How well do first-principles methods describe Th7Ni3 (P63mc)?

### Band gap
| source | value | notes |
|---|---|---|
| r2SCAN | 0.00 eV | calculated |
| PBE | 0.00 eV | calculated |
| measured | 0 eV | D10_2, Fe3Th7 type, a metal, no gap |

### Volume
| source | value | notes |
|---|---|---|
| r2SCAN | 25.9 Å³/atom | calculated |
| PBE | 26.11 Å³/atom | calculated |
| measured | 26.23 Å³/atom | diffraction |